ordered Hf<sub>0.5</sub>Ti<sub>0.5</sub>Te<sub>2</sub>, 2D slab by LDA (remark: doubtful) => vacuum work function 5.13 eV
CaAgO<sub>2</sub> (#67), ε_[001] = +2.4%, uniaxial by GGA-PBEsol => density of states within about 0.2 eV of the Fermi energy 0.180 states/eV per atom, strain energy E<sub>s</sub> 2.326 meV atom⁻¹, uniaxial stress (tension positive) 2.604 GPa
CuSbSe2O8 (Pm) by HSE => computed E<sub>gap</sub> 1.23 eV
In<sub>3</sub>PAs<sub>2</sub> (#156), +1.5% (0001) biaxial strain by SevenNet-l3i5 (machine-learned potential) => strain energy E<sub>s</sub> 3.949 meV atom⁻¹, average in-plane stress (tensile positive) 1.446 GPa
W<sub>3</sub>TaFe<sub>8</sub> (#156) by EAM (force field) => K<sub>0</sub> 246 GPa
BaGaGeH (#156), under biaxial strain of +4.5% in the (11-20) plane, other dimensions fixed by r²SCAN => lowest optical-branch frequency at the BZ center (negative for an imaginary mode) 81.72 cm⁻¹
ordered InP<sub>0.4</sub>As<sub>0.6</sub> (#44) by GFN1-xTB (tight binding) => average volume per atom 27.4 Å³/atom
beta-silicon tetrabromide, +0.5% (100) biaxial strain by rev-vdW-DF2 => hole effective mass (harmonic mean over directions) 2.463 m_e, strain energy E<sub>s</sub> -0.084 meV atom⁻¹, average in-plane stress (tensile positive) 0.083 GPa
ZnLu<sub>2</sub>S<sub>4</sub> (#227) by PW91 (remark: doubtful: it includes the strain energy of another functional's geometry) => formation enthalpy -1.73 eV per atom
HfGeO4 (Cmmm) by LAK => hole effective mass (harmonic mean over directions) 1.703 m_e
NaBiS2 (I41/amd), +3% biaxial strain in the (001) plane by HSE06@PBE => computed direct band gap 1.402 eV; vs measured: NaBiS2 (alloy, Fm-3m): band gap = 1.4 eV (nanostructure, optical absorption)
Cu3Au-type Ni<sub>3</sub>Mn by GGA-PBEsol => K<sub>0</sub> 207 GPa
ordered NiAs<sub>0.5</sub>Sb<sub>0.5</sub> (#187), ε_[11-20] = +1.5%, uniaxial by MACE-MPA-0 (machine-learned potential) => strain energy E<sub>s</sub> 1.367 meV atom⁻¹, uniaxial stress (tension positive) 1.825 GPa
NbMoV<sub>2</sub>O<sub>8</sub> (#47) by GGA-PBEsol => density of states within about 0.4 eV of the Fermi energy 0.536 states/eV per atom, electron spin polarization in an energy window around E<sub>F</sub> 56.04 %, largest atomic spin magnetic moment 1.544 μ_B
body-centered cubic tantalum, external pressure of 20 GPa by GGA-PBE => a-axis lattice constant 3.224 Å, density ρ 17.93 g cm⁻³, average nearest-neighbor distance 2.792 Å, shortest Ta–X distance (X in the first shell) 2.792 Å, first-shell Ta bond distance (max.) 2.792 Å, volumetric change -8.291 %; vs measured: Ta (bcc, Im-3m) at ambient pressure: a = 3.303 Å (85 K, powder X-ray diffraction), density = 16.7 g/cm³ (293 K)
ordered Si<sub>1.5</sub>Ge<sub>0.5</sub>C (#44), ε_[100] = -0.8%, uniaxial by GGA-PBEsol (remark: doubtful) => strain energy E<sub>s</sub> 0.544 meV atom⁻¹